Computed values

alpha-PbO, sheet, 4 layers thick by LAK -> EA 2.36 eV
In3AsSb2(010) surface (space group Imm2, no. 44), t_film = 6.9 Å by r2SCAN meta-GGA -> theoretical smallest valence-to-conduction band gap at the same k-point 0.946 eV
RhCo2 (space group Immm, no. 71) by DFT-LDA -> N(E) within ~0.2 eV of E_F 1.846 states/eV per atom, average Fermi velocity 2.519 10⁵ m/s, electron spin polarization in an energy window around E_F 0.13 %, maximum local spin moment 1.422 μ_B
Ru(0001) surface, t_film = 8.5 Å by PBE+SOC -> N(E) within ~0.2 eV of E_F 1.202 states/eV per atom
In4SbP3 (space group P-43m) by WC -> E_form -0.15 eV/atom
Zn4S3Se (space group Cm), (010) surface, 3.9 Å film by r²SCAN+rVV10 -> theoretical smallest valence-to-conduction band gap at the same k-point 3.145 eV
sphalerite (ZnS) by DFT (PBEsol) -> V/N 19.2 A^3/atom [measured: volume = 19.09 Å³/atom (diffraction)]
beta-Sn3N4(0001) surface, t_film = 3.4 Å by r2SCAN meta-GGA -> ionisation energy 6.32 eV [measured: Sn3N4 (Fd-3m): ionisation energy = 5.9 eV (film)]
SnHfO3 (space group R-3), sheet, 1 layer by r²SCAN+rVV10 (remark: doubtful) -> electron band mass 3.58 m_e
In2Ga3PAs4 (space group I-4m2, no. 119) by PET-OMat-S (machine-learned potential) -> Hill shear modulus 32.33 GPa, Hill Young's modulus E_H 81.31 GPa, elastic stiffness coefficient c11 105.3 GPa, elastic stiffness coefficient c12 21.21 GPa, elastic stiffness coefficient c13 41.10 GPa, elastic stiffness coefficient c33 85.48 GPa
3C-SiC(110) surface, 6.2 Å layer with hydrogen surface passivation by PET-MAD-S 1.6 (machine-learned potential) -> surface energy referenced to the bulk and molecular H2 0.074 J m-2
L11 CoPt (space group R-3m, no. 166) by DFT (PBEsol) -> V/N 13.0 A^3/atom [measured: CoPt (P4/mmm): volume = 13.34 Å³/atom (diffraction)]
NbSiC2 (space group R3m), Bi substituting for Si, 1 in 7 by PET-MAD-S 1.6 (machine-learned potential) -> ΔE_sub 3.59 eV
delta-MoN (space group P6_3mc, no. 186), neutral O interstitial defect (O_i), supercell size: 32 atoms by DFT (PBEsol) -> greatest distance moved by any host atom 0.332 Å
ZrO2 (space group P4_2/nmc, no. 137), neutral Zr interstitial (Zr_i), Zr-rich environment, 24 atoms per supercell by DFT (PBE) -> formation energy E_f 3.07 eV
Ga2AlP3 (space group P3m1), (11-20) surface, 5.8 Å film by DFT (PBE) -> surface formation energy 0.85 J m-2